InGa2As2Sb (P3m1) was studied in GAM, where its Poisson's ratio νH in the Hill approximation equals 0.220, its empirical-model Hv equals 4.283 GPa, its aggregate compressional wave velocity VP equals 3.982 km/s, its vt (polycrystal) equals 2.386 km/s and its Debye temperature (elastic) equals 255.2 K.
Al4CuCo3 (P4/mmm) (under uniaxial strain of -1.2% in the [100] direction) was studied in MACE-MPA-0 (machine-learned potential), where its atomic volume equals 11.9 Å^3/atom.
Within DFT-PBEsol, cubic perovskite FeSrO3 (Pm-3m) (+1% equibiaxial strain in (001)) is found to have a mean density of states in a window of roughly ±0.2 eV centred on EF of 0.227 states/eV per atom, a spin polarisation near the Fermi level of -29.58 %, a maximum spin magnetic moment on a single atom of 2.790 μB, a strain energy of 2.052 meV per atom and a mean in-plane stress (negative in compression) of 3.215 GPa. Measurements on unstrained FeSrO3 (cubic perovskite, Pm-3m) find an ordered moment of 2.7 μB (for Fe, spiral order, near-stoichiometric oxygen).
Within DFT-r2SCAN, Na3Rb2Br5 (C2/m) is found to have a harmonic average of the effective mass of holes over crystal directions of 1.395 mₑ.
Within GFN1-xTB (tight binding), SiSn (P63mc) is found to have an atomic volume of 27.5 Å^3/atom.
Within DFT (LDA), AgH2OCl (Pmma) (remark: doubtful) is found to have a harmonic average of the effective mass of holes over crystal directions of 1.017 mₑ.
Within PET-OMat-S (machine-learned potential), Bi2SbSe4 (Imma) (remark: without LO-TO splitting) is found to have a highest-frequency Γ mode without LO–TO splitting of 157 cm⁻¹.
SnTiMg4O8 (P-1) ((001)-plane biaxial strain: -1.5%, cell clamped out of plane) was studied in DFT-PBEsol (remark: doubtful), where its harmonic average of the effective mass of holes over crystal directions equals 2.071 mₑ.
Pt2Rh3Co2 (C2/m) was studied in AM05, where its calculated band-gap energy equals 0.00 eV.
Within DFT-PBEsol, Au2LaGeSb (P4/nmm) is found to have a frequency of the lowest Γ-point optical mode (negative values denote imaginary frequencies) of -48.48 cm⁻¹.
MnC4N6 (P42/mnm) was studied in DFT (LDA) (remark: not the ground state), where its maximum spin magnetic moment on a single atom equals 4.230 μB. Experimentally, MnC4N6 (Pnnm) has an ordered moment of 4.61 μB (for Mn, neutron powder diffraction).
InCd2LiTe4 (I-42m) was studied in PBEsol+D3(BJ), where its enthalpy of formation equals -0.40 eV/atom.
PtHf3S4Te4 (R3m) was studied in MACE-MPA-0 (machine-learned potential), where its elastic constant C44 equals 14.18 GPa, its Poisson's ratio νH in the Hill approximation equals 0.309, its aggregate compressional wave velocity VP equals 2.666 km/s, its vt (polycrystal) equals 1.402 km/s and its Debye temperature (elastic) equals 155.8 K.
Within DFT-HSE06, RuN4 (P-1) is found to have an atomic volume of 8.4 Å^3/atom.
Nb3Ge2 (P4/mbm) was studied in r2SCAN-L, where its mean density of states in a window of roughly ±0.2 eV centred on EF equals 0.595 states/eV per atom.
Within Stillinger-Weber (force field), Zn8S5Se2Te (P3m1) (+1.5% equibiaxial strain in (0001)) is found to have an atomic volume of 22.2 Å^3/atom.
Within GLLB-SC, YNaK2Cl6 (R-3) (+1.5% equibiaxial strain in (0001)) is found to have a calculated band-gap energy of 9.13 eV.
WNbTa6C4N4 (Fmm2) (under uniaxial strain of +1% in the [010] direction) was studied in HSE12, where its mean density of states in a window of roughly ±0.4 eV centred on EF equals 0.312 states/eV per atom.
Within MACE-MPA-0 (machine-learned potential), CuCaAs (I41md) is found to have an enthalpy of formation of -0.77 eV/atom.
Sc2GaSb (Cmcm) (-2.4% uniaxial strain along [001]) was studied in DFT-r2SCAN, where its mean ε_trans equals 0.652 %.
NiTa3 (Pm-3n) was studied in PET-OMat-S (machine-learned potential), where its atomic volume equals 16.4 Å^3/atom.
Rh (R-3m) (pressurized to 1.5 GPa) was studied in DFT-PBEsol, where its atomic volume equals 13.5 Å^3/atom. Experimentally, Rh (Fm-3m) at ambient pressure has a volume of 13.75 Å³/atom (diffraction).
Within HSE06+D3(BJ), C14H6Br2O2 (P-1) (at 2 GPa) is found to have a calculated minimum vertical band gap of 2.045 eV.
AlGa2YN4 (C2/m) was studied in DFT-PBEsol, where its harmonic average of the effective mass of holes over crystal directions equals 0.598 mₑ.
MgAs2 (Cmce) was studied in DFT-r2SCAN, where its bulk modulus B equals 57 GPa.
Pt2Ni3AgAl6 (Amm2) was studied in DFT-PBEsol, where its atomic volume equals 13.3 Å^3/atom.
Hg2ZnSe3 (P-3m1) was studied in DFT-HSE06 (remark: doubtful: it includes the strain energy of another functional's geometry), where its enthalpy of formation equals -0.22 eV/atom.
Ti2InSi (P4/mmm) was studied in DFT (LDA), where its mean density of states in a window of roughly ±0.2 eV centred on EF equals 0.601 states/eV per atom and its avg. Fermi velocity vF equals 3.290 10⁵ m/s.
Within DFT-HSE06, CdCa2O3 (Immm) (same cell size and shape as Ca2MgO3) is found to have a Debye temperature (elastic) of 571.4 K.
CaCu3O4 (Cmmm) was studied in DFT-PBEsol, where its mean density of states in a window of roughly ±0.2 eV centred on EF equals 0.319 states/eV per atom, its spin polarisation near the Fermi level equals 0.08 % and its maximum spin magnetic moment on a single atom equals 0.143 μB.
MnCuRbTe2 (I-4m2) was studied in DFT (LDA) (remark: doubtful: the gap is so narrow that the bands may be crossed or inverted), where its calculated band-gap energy equals 0.14 eV.
Mg2Pb2SSe3 (P4mm) ((110)-plane biaxial strain: +3%, cell clamped out of plane) was studied in M06-SX, where its calculated minimum vertical band gap equals 1.858 eV.